{"formula": "mercury beryllium selenide HgBeSe₂", "sg": "P-4m2", "xc": "HSE06", "high-frequency dielectric constant ε_∞": 7.49, "index of refraction (n)": 2.74, "birefringence": 0.082, "reflectivity below the band gap": 0.216, "electronic part of the polarisability (α_el) [Å³ per formula unit]": 14.8}
{"formula": "yttrium gallium fluoride YGaF₆", "sg": "Fm-3m", "xc": "r²SCAN", "remark": "has imaginary modes", "high-frequency dielectric constant ε_∞": 1.97, "index of refraction (n)": 1.40, "birefringence": 0.000, "reflectivity below the band gap": 0.028, "electronic part of the polarisability (α_el) [Å³ per formula unit]": 7.75, "max. polar LO freq. [1/cm]": 634}
{"formula": "barium strontium sulfide BaSr₅S₆", "sg": "C2/m", "xc": "HSE06", "high-frequency dielectric constant ε_∞": 4.22, "index of refraction (n)": 2.05, "birefringence": 0.003, "reflectivity below the band gap": 0.119, "electronic part of the polarisability (α_el) [Å³ per formula unit]": 41.7}
{"formula": "calcium aluminum nitride Ca₃Al₂N₄", "sg": "C2/c", "xc": "r²SCAN", "high-frequency dielectric constant ε_∞": 5.06, "ionic dielectric constant": 11.7, "index of refraction (n)": 2.25, "birefringence": 0.040, "reflectivity below the band gap": 0.148, "electronic part of the polarisability (α_el) [Å³ per formula unit]": 16.4}
{"formula": "barium strontium sulfide Ba₃SrS₄", "sg": "Cmmm", "xc": "HSE06", "high-frequency dielectric constant ε_∞": 4.28, "index of refraction (n)": 2.07, "birefringence": 0.001, "reflectivity below the band gap": 0.121, "electronic part of the polarisability (α_el) [Å³ per formula unit]": 31.2}
{"formula": "BaCu₂Ge₃O₉·H₂O", "sg": "Cmcm", "xc": "HSE06", "high-frequency dielectric constant ε_∞": 3.34, "index of refraction (n)": 1.83, "birefringence": 0.063, "reflectivity below the band gap": 0.086, "electronic part of the polarisability (α_el) [Å³ per formula unit]": 22.0}
{"formula": "tetragonal arsenic(V) oxide", "xc": "HSE06", "high-frequency dielectric constant ε_∞": 3.22, "index of refraction (n)": 1.79, "birefringence": 0.042, "reflectivity below the band gap": 0.081, "electronic part of the polarisability (α_el) [Å³ per formula unit]": 8.72}
{"formula": "MoTe₂ (molybdenum ditelluride)", "sg": "P-6m2", "xc": "r²SCAN and r²SCAN+rVV10", "high-frequency dielectric constant ε_∞": 15.2, "ionic dielectric constant": 1.09, "index of refraction (n)": 3.90, "birefringence": 1.475, "reflectivity below the band gap": 0.350, "electronic part of the polarisability (α_el) [Å³ per formula unit]": 15.4, "measured": "MoTe2 (2H, P63/mmc): electronic permittivity 8.4 (along c, 77 K, derived from reflectance at 1.6 um, liquid-nitrogen temperature), refractive index 3.3 (at 1550 nm, along c, spectroscopic ellipsometry); MoTe2 (P63/mmc): size of the birefringence 1.54 (roughly, negative, for light of 1,550 nm, by spectroscopic ellipsometry, on exfoliated multilayer flakes)"}
{"formula": "Ge5Te4S", "sg": "Imm2", "xc": "r²SCAN and r²SCAN+rVV10", "remark": "has imaginary modes", "high-frequency dielectric constant ε_∞": 38.5, "index of refraction (n)": 6.21, "birefringence": 1.539, "reflectivity below the band gap": 0.522, "electronic part of the polarisability (α_el) [Å³ per formula unit]": 57.1, "max. polar LO freq. [1/cm]": 229}
{"formula": "C9H7BrCuN3O2", "sg": "P-1", "xc": "r²SCAN and r²SCAN+rVV10", "high-frequency dielectric constant ε_∞": 3.63, "ionic dielectric constant": 1.26, "index of refraction (n)": 1.90, "birefringence": 0.545, "reflectivity below the band gap": 0.097, "electronic part of the polarisability (α_el) [Å³ per formula unit]": 26.1}
{"formula": "RbInMo₂O₈ (rubidium indium molybdate)", "sg": "P-3m1", "xc": "r²SCAN", "remark": "has imaginary modes", "high-frequency dielectric constant ε_∞": 2.88, "ionic dielectric constant": 3.28, "index of refraction (n)": 1.70, "birefringence": 0.055, "reflectivity below the band gap": 0.067, "electronic part of the polarisability (α_el) [Å³ per formula unit]": 20.7}
{"formula": "kilchoanite (tricalcium disilicate)", "xc": "HSE06", "high-frequency dielectric constant ε_∞": 2.71, "index of refraction (n)": 1.65, "birefringence": 0.004, "reflectivity below the band gap": 0.060, "electronic part of the polarisability (α_el) [Å³ per formula unit]": 13.8, "measured": "refractive index 1.65 (kilchoanite, at 589 nm, greatest principal value); Ca3Si2O7 (rankinite, P21/c): size of the birefringence 0.009 (single crystal, at 589 nm)"}